Task: estimate the DFT-r2SCAN result for Sr2GeO4 [I4/mmm, No. 139] (under biaxial strain of -1% in the (001) plane) (remark: without LO-TO splitting).
Answer: highest-frequency Γ mode without LO–TO splitting 647 cm^-1

Task: estimate the r²SCAN-L result for BeMg2CdTe4 [Cm].
Answer: mixing energy relative to BeCd3Te4 and BeMg3Te4 in the Cm structure 2.896 meV atom⁻¹

Q: What does DFT-r2SCAN give for baddeleyite-type TaNO (under biaxial strain of +0.8% in the (010) plane)?
A: The calculated minimum direct band gap is 2.649 eV.
Experiment gives unstrained TaNO (P21/c) a smallest direct gap of 2.67 eV (powder, optical).

Q: What does DFT-HSE06 give for ZnS [P63mc] (at 10 GPa)?
A: The volume is 18.0 Å3/atom.
Experiment gives ZnS (8-layer polytype, P63mc) at ambient pressure a volume of 19.71 Å³/atom (diffraction).

Task: estimate the optB88-vdW result for HfSi6C2Ge5 [R3m, No. 160] (remark: doubtful: it includes the strain energy of another functional's geometry).
Answer: E_form 0.16 eV per atom

Task: estimate the DFT-HSE06 result for V2Mn3 [I4/mmm, No. 139] (remark: doubtful: a missing or small moment may come from starting with too little spin, or none).
Answer: volume 11.3 Å3/atom

Task: estimate the PET-OMat-S (machine-learned potential) result for Cu2GaSi [P4/mmm, No. 123] (remark: without LO-TO splitting).
Answer: highest-frequency Γ mode without LO–TO splitting 246 cm^-1

Q: What does r²SCAN-L give for AuIrS2 [R-3m] (-1% uniaxial strain along [0001])?
A: The calculated bandgap energy is 1.16 eV.

Task: estimate the HSE03 result for Au2AgZn [P4/mmm, No. 123].
Answer: average DOS within approximately ±0.2 eV of the Fermi level 0.252 states/eV per atom and average band velocity magnitude at EF 10.92 10⁵ m/s

Task: estimate the DFT-PBEsol result for rutile-type IrO2.
Answer: volume 10.5 Å3/atom
Experiment gives IrO2 (P42/mnm) a volume of 10.68 Å³/atom (diffraction).

Task: estimate the MACE-MPA-0 (machine-learned potential) result for RhPt5 [Cmmm].
Answer: lowest zone-center optical phonon frequency (negative if imaginary) 94.90 cm^-1

Task: estimate the DFT-HSE06 result for AlN [F-43m, No. 216] (-1.5% [111] uniaxial strain, lateral dimensions fixed).
Answer: calculated bandgap energy 4.56 eV
When unstrained AlN (zinc blende, F-43m) is measured, the band gap is 5.34 eV (indirect).

Task: estimate the DFT-r2SCAN result for ScGe [Cmcm, No. 63] (under biaxial strain of -0.8% in the (001) plane).
Answer: unit-cell parameter a 3.976 Å, b 10.01 Å, unit cell dimension c 3.787 Å, volumetric mass density 5.183 g/cm^3, average distance from each atom to its closest neighbor 2.675 Å and distance from scandium to the closest atom in its first coordination shell 2.740 Å
Measurements on ScGe (Cmcm) find a = 4.007, b = 10.06, c = 3.762 Å (powder, diffraction, on the paper's own axes).

Q: What does DFT (LDA) give for Zr2AgGa [Pmm2, No. 25]?
A: The volume is 18.3 Å3/atom.

Q: What does PBEsol+D3(BJ) give for CsRb2Bi [Fm-3m, No. 225]?
A: The volume is 40.9 Å3/atom.

Q: What does DFT-PBEsol give for Sc3Y2N5 [I4/mmm] (remark: doubtful)?
A: The lowest zone-center optical phonon frequency (negative if imaginary) is -57.12 cm^-1.